Simulation summary

Q: What does MACE-MPA-0+D3(BJ) (machine-learned potential) give for a (110) slab of zinc-blende aluminium antimonide (thickness t = 4.4 Å)?
A: The surface energy per unit area is 0.66 J m⁻².

Q: What does DFT-LDA give for Cu2In2SSe3 [C2]?
A: The Hill shear modulus is 24.00 GPa and the Young's modulus E in the Hill approximation is 64.85 GPa.

Task: estimate the DFT-LDA result for a (100) slab of alpha-rubidium tetrafluoroaluminate [No. 127] (thickness t = 10.4 Å).
Answer: IP 7.55 eV

Task: estimate the MS2 result for HfSeS [No. 8] (remark: doubtful: it includes the strain energy of another functional's geometry).
Answer: alloy formation enthalpy from the P3̄m1 parent compounds HfSe₂ and HfS₂ 1.549 meV atom⁻¹

Q: What does r2SCAN meta-GGA give for a (010) slab of ZrTa₂C₃ [No. 71] (thickness t = 6.8 Å)?
A: The density of states N(E) averaged over approximately EF ± 0.2 eV is 0.192 states/eV per atom.

Q: What does WC give for a (001) slab of HfTa₂Ge₂Si₄ [No. 21] (thickness t = 13.4 Å)?
A: The calculated Eg is 0.00 eV.

Q: What does PET-OMat-S (machine-learned potential) give for delta-AuSn [P63/mmc]?
A: The volume is 23.9 Å³ per atom.
Experiment gives it a volume of 22.35 Å³/atom (diffraction).

Q: What does DFT (PBEsol) give for a (112̄0) slab of ordered PbS₀.₆Te₀.₄ [No. 166] (thickness t = 4.3 Å)?
A: The mean nearest-neighbor separation is 2.789 Å, the film thickness t from the outermost nuclear positions is 2.510 Å and the minimum distance between any two atoms is 2.686 Å.

Q: What does r2SCAN meta-GGA give for boron substituting for tin in beta-tritin tetranitride (1 of 12 replaced)?
A: The c-axis length is 3.393 Å, the average of the 4 shortest interatomic distances from the doping site is 1.631 Å and the ΔV_atom/V_atom is -9.625 %.

Q: What does DFT (PBEsol) give for a neutral germanium-site vacancy (site 2 of 3) in ordered Si₀.₅Ge₀.₅ [No. 12] (germanium-rich, 36 atoms/cell)?
A: The defect formation energy is 3.12 eV.

Q: What does DFT (PBE) give for silicon substituting for indium in ordered Al₀.₅In₀.₅ [No. 166] (1 of 16 replaced) (remark: doubtful: the k-mesh, or the interpolation on it, may be too coarse)?
A: The density of states N(E) averaged over approximately EF ± 0.4 eV is 0.335 states/eV per atom.

Task: estimate the MACE-MPA-0 (machine-learned potential) result for a (101̄0) slab of 2H-AuAlO₂ [No. 194] (thickness t = 12.7 Å).
Answer: surface energy per unit area 0.82 J m⁻²

Q: What does PET-MAD-S 1.6 (machine-learned potential) give for Be₄Zn₆Se₃STe₆ [No. 6] (remark: doubtful: the cell and its end members may not have kept one structure)?
A: The alloy formation enthalpy from the Cm parent compounds Be₂Zn₃Se₂Te₃ and Be₂Zn₃S₂Te₃ is 5.315 meV atom⁻¹.

Q: What does DFT (PBEsol) give for a (110) slab of Ni₂ZnGa [No. 123] (thickness t = 6.1 Å)?
A: The surface energy per unit area is 1.51 J m⁻².

Q: What does HSE06 hybrid DFT give for a neutral molybdenum-on-selenium antisite in a sheet of MoSSe (cell size N_atoms = 36) (remark: doubtful)?
A: The calculated widest band gap in the vicinity of the Fermi level is 1.372 eV.

Task: estimate the LAK result for a 2D sheet of cadmium dichloride [No. 166] (2-layer).
Answer: conduction band minimum below the vacuum level 3.81 eV

Q: What does RPBE+D3 give for a neutral Si vacancy (site 1 of 2) in GeSi2N4 [Cc] (28-atom cell, from the pure elements) (remark: doubtful: it includes the strain energy of another functional's geometry)?
A: The defect formation energy is 9.54 eV.

Q: What does DFT (PBE) give for NiCuIn [No. 156]?
A: The a is 4.333 Å, the c-axis length is 5.380 Å, the crystallographic density Dx is 8.999 g/cm^3, the mean nearest-neighbor separation is 2.619 Å and the minimum distance between any two atoms is 2.579 Å.

Q: What does HSE06 hybrid DFT give for a neutral palladium-on-selenium antisite (next to 3 Ta) in a sheet of PdTa₂Se₅ (cell size N_atoms = 32)?
A: The calculated ε(lowest unoccupied) − ε(highest occupied) is 0.195 eV.

Q: What does MACE-MPA-0 (machine-learned potential) give for the (100) surface of WMoN [I-4m2] (8.5 Å film)?
A: The surface energy per unit area is 1.94 J m⁻².

Task: estimate the PW91 result for elemental silicon [No. 12].
Answer: calculated Eg 0.29 eV
Experiment gives Si (cubic, Fd-3m) a band gap of 1.11 eV.

Task: estimate the PBE+D3 result for Ga4TeSSe2 [P3m1].
Answer: calculated Eg 0.60 eV

Task: estimate the r2SCAN meta-GGA result for zinc thioindate [No. 82].
Answer: a 5.497 Å and c-axis length 11.20 Å

Task: estimate the DFT-LDA result for gallium substituting for cadmium in CdZn₃S₃Se [No. 160] (1 of 4 replaced) (remark: doubtful: it includes the strain energy of another functional's geometry).
Answer: ΔE_sub 0.90 eV

Task: estimate the DFT (PBEsol) result for a (100) slab of ordered GaAs₀.₈Sb₀.₂ [No. 44] (thickness t = 8.2 Å).
Answer: IP 4.89 eV

Q: What does DFT (PBE) give for a (010) slab of AgTlSe [No. 62] (thickness t = 9.4 Å)?
A: The calculated smallest direct gap is 1.278 eV.

Task: estimate the PW91 result for a (111) slab of fluorite-type nickel disilicide (thickness t = 15.6 Å).
Answer: calculated Eg 0.00 eV

Q: What does DFT (PBEsol) give for a (112̄0) slab of Ga₅PAs₂Sb₂ [No. 160] (thickness t = 8.2 Å)?
A: The surface energy per unit area is 0.56 J m⁻².

Task: estimate the DFT (PBEsol) result for the (100) surface of Sr2TiSnO6 [I4/m] (11.2 Å film).
Answer: surface energy per unit area 1.13 J m⁻²

Task: estimate the DFT (PBEsol) result for a neutral Ni vacancy (site 1 of 6) in Pt2Ni6GeSi3 [Pm] (24-atom cell) (remark: doubtful: the average over energy may be far from the value at the Fermi level itself, and can even change the other way).
Answer: density of states N(E) averaged over approximately EF ± 0.4 eV 0.384 states/eV per atom

Task: estimate the HSE06 hybrid DFT result for arsenic substituting for tellurium (next to 2 Bi and 4 Sb) in a sheet of BiSbTe₃ (with 8.33% arsenic) (remark: doubtful).
Answer: net spin magnetization integrated over the cell 0.500 μB and maximum local spin moment 0.088 μB

Task: estimate the PBE0@PBE result for a (112̄0) slab of alpha-germanium(II) telluride (thickness t = 10.4 Å).
Answer: IP 5.21 eV